DFT results

r²SCAN run on CsLuCd3Te5 (R3m) finished: volume = 36.9 Å³/atom
PBE run on fcc I finished: volume = 35.0 Å³/atom; vs observed: I (Cmce): volume = 41.15 Å³/atom (100 K, diffraction)
PBE run on SrLa4As2Te (I4/mcm) finished: volume = 30.4 Å³/atom
r²SCAN+U run on CaCoGe2O6 (C2/c) finished: volume = 12.0 Å³/atom
rev-vdW-DF2 run on SiTe2 (C222) finished: volume = 33.9 Å³/atom
PBE run on YCu5S4 (C2/c) finished: volume = 17.2 Å³/atom
r²SCAN+D4 run on (SCl3)(ICl4) (Cm) finished: volume = 30.4 Å³/atom
HSE06 run on CuAuI4 (C2/c) finished: volume = 37.5 Å³/atom
r²SCAN run on NaSrCu2F7 (C2/c) finished: volume = 13.2 Å³/atom
r²SCAN run on CsAgCl3 (I4/mmm) finished: volume = 27.8 Å³/atom; vs observed: volume = 28.23 Å³/atom (diffraction)
r²SCAN run on Al3B2P5O20 (P2_1) finished: volume = 13.0 Å³/atom
r²SCANh run on Li5Cu3S4 (P-42m) finished: volume = 14.5 Å³/atom
r²SCAN+U run on Mn3CrO6 (C2/m) finished: volume = 11.0 Å³/atom
r²SCAN+rVV10 run on Au3Tl2Te2 (Pmmn) finished: volume = 27.6 Å³/atom
r²SCAN run on BiUO4 (C2/c) finished: volume = 13.8 Å³/atom
PBE run on La2Fe3Co4 (R-3m) finished: volume = 15.7 Å³/atom
PBE run on Cs2NaMnCl6 (P42/mnm) finished: volume = 29.4 Å³/atom
r²SCAN+rVV10 run on Mg(ClO4)2 (P2_1/c) finished: volume = 13.0 Å³/atom; vs observed: volume = 12.82 Å³/atom (296 K, diffraction)
r²SCAN run on Ba4Pt7Si2 (R-3m) finished: volume = 22.7 Å³/atom
PBE run on Ac4Pd5Bi (R-3m) finished: volume = 26.6 Å³/atom
r²SCAN run on Cs2Te (P4_2/mnm) finished: volume = 73.4 Å³/atom
r²SCAN+U run on KMn2O4 (Pm) finished: volume = 13.6 Å³/atom
r²SCAN run on LiRhH (P4/mmm) finished: volume = 9.2 Å³/atom
r²SCAN run on Sm3Hg5 (P-62m) finished: volume = 26.1 Å³/atom
r²SCAN run on Lu2B3 (R-3m) finished: volume = 12.8 Å³/atom
r²SCAN run on Ba2FeTiO6 (R3m) finished: volume = 13.3 Å³/atom
r²SCAN run on Co3Rh3Ga2B (P-62m) finished: volume = 12.1 Å³/atom
r²SCAN run on Li2BeH4 (P2_1/c) finished: volume = 9.2 Å³/atom
r²SCAN+rVV10 run on K4(SO4)Te (P3m1) finished: volume = 21.6 Å³/atom
r²SCAN run on Cs3Au3Sb2 (Cmcm) finished: volume = 40.7 Å³/atom
r²SCAN+U run on BaCo2O3(CO3) (P1) finished: volume = 12.4 Å³/atom
r²SCAN+rVV10 run on RbVI3 (P6_3/mmc) finished: volume = 36.9 Å³/atom; vs observed: RbVI3 (P63cm): volume = 37.76 Å³/atom (diffraction)